DFT results

Task: estimate the r²SCAN result for naquite (FeSi) (no spin).
Answer: modulus of rigidity (G) 168 GPa and tensile modulus 410 GPa
In experiments on FeSi (P213), the shear modulus is 116.5 GPa (ultrasonic interferometry with synchrotron X-rays) and the Young's modulus is 310 GPa.